Simulation summary

[PBEsol] cubic zirconium nitride: volume per atom = 11.9 A^3/atom; vs experimental value: volume 11.99 Å³/atom (diffraction)
[rev-vdW-DF2] PtTaSe₂Te₂ [P2/m, monoclinic]: volume per atom = 25.8 A^3/atom
[rigid-ion Morse (force field)] CaMgO₂ [R3̄m, rhombohedral], +1% biaxial strain in the (11-20) plane: volume per atom = 11.7 A^3/atom
[PBE] HfNbC₂ [R3̄m, rhombohedral]: volume per atom = 11.9 A^3/atom
[PBE+D3] frankdicksonite (barium fluoride), -0.8% uniaxial strain along [111]: volume per atom = 20.2 A^3/atom; vs experimental value: unstrained BaF2 (Fm-3m): volume 19.86 Å³/atom (diffraction)
[LDA] NbGe2 [I4/mmm]: volume per atom = 15.7 A^3/atom
[PBE] HfZrW3Ti3Si8 [Pmm2]: volume per atom = 15.7 A^3/atom
[MACE-MPA-0 (machine-learned potential)] La2FeScO6 [P4/mmm], at 10 GPa: volume per atom = 12.2 A^3/atom
[GFN1-xTB (tight binding)] In5P4Sb [R3m], -2% biaxial strain in the (0001) plane: volume per atom = 27.3 A^3/atom
[LDA] SnSiSe₄ [C2, monoclinic]: volume per atom = 28.8 A^3/atom
[PET-OMAD-S (machine-learned potential)] Ge₃Si [C2/m, monoclinic], -1.6% biaxial strain in the (100) plane: volume per atom = 21.5 A^3/atom
[MACE-MPA-0 (machine-learned potential)] Zr₂ScKO₆ [Pmm2, orthorhombic]: volume per atom = 14.9 A^3/atom
[GFN1-xTB (tight binding)] carbon [R3̄m, rhombohedral], started as R-3m (form 1): volume per atom = 8.7 A^3/atom; vs experimental value: C (Fd-3m): volume 5.67 Å³/atom (diffraction)
[r2SCAN] half-Heusler HfNiSn [F-43m]: volume per atom = 18.6 A^3/atom; vs experimental value: volume 18.77 Å³/atom (diffraction)
[PBE+D3(BJ)] WMoS4 [P-6m2], -1.5% biaxial strain in the (0001) plane: volume per atom = 16.9 A^3/atom
[r2SCAN] Mg₂Cd₂S₃Te [Pmmm, orthorhombic]: volume per atom = 21.3 A^3/atom
[PET-MAD-S 1.6 (machine-learned potential)] Al₄Mg₃ [C2/m, monoclinic], -1% biaxial strain in the (001) plane: volume per atom = 18.2 A^3/atom
[PBEsol] In₂Cu₃ScO₆ [C2/m, monoclinic]: volume per atom = 13.4 A^3/atom
[SevenNet-0 (machine-learned potential)] Al₂GaScLu₄O₁₂ [R3, rhombohedral], +1.2% uniaxial strain along [1-100]: volume per atom = 11.7 A^3/atom
[LDA] Ti₂LaKO₆ [P4/mmm, tetragonal], -1.5% uniaxial strain along [100]: volume per atom = 11.4 A^3/atom
[r2SCAN] GaIn₂Sb₃ [Imm2, orthorhombic]: volume per atom = 33.0 A^3/atom
[PW91] WTaCAl [R3m]: volume per atom = 14.3 A^3/atom
[LDA] hexagonal close-packed platinum: volume per atom = 14.8 A^3/atom; vs experimental value: Pt (Fm-3m): volume 15.09 Å³/atom (diffraction)
[PBE] NbAlSr₄O₈ [C2/m, monoclinic]: volume per atom = 14.0 A^3/atom
[PBE+U] CrMoY₂O₇ [Imma, orthorhombic]: volume per atom = 12.2 A^3/atom
[PET-OMat-S (machine-learned potential)] spinel Y2CdS4 [Fd-3m], +1.5% biaxial strain in the (001) plane: volume per atom = 26.0 A^3/atom
[PET-OMat-S (machine-learned potential)] CoPdSe₂ [R3̄m, rhombohedral], +2.4% biaxial strain in the (0001) plane: volume per atom = 19.2 A^3/atom
[SevenNet-l3i5 (machine-learned potential)] InNi₂Ag₃ [P6̄m2, hexagonal], +2% biaxial strain in the (0001) plane: volume per atom = 16.8 A^3/atom
[LDA] R8 silicon [R3̄, rhombohedral], at 7.5 GPa: volume per atom = 16.2 A^3/atom; vs experimental value: Si (Fd-3m) at ambient pressure: volume 20.02 Å³/atom (300 K, diffraction)
[MACE-MPA-0 (machine-learned potential)] Ga₅InY₂ [I4/mmm, tetragonal]: volume per atom = 20.6 A^3/atom
[LDA] MoNbS4 [P-6m2]: volume per atom = 17.5 A^3/atom
[LDA] WO3 [P4/nmm]: volume per atom = 13.7 A^3/atom; vs experimental value: volume 13.83 Å³/atom (diffraction)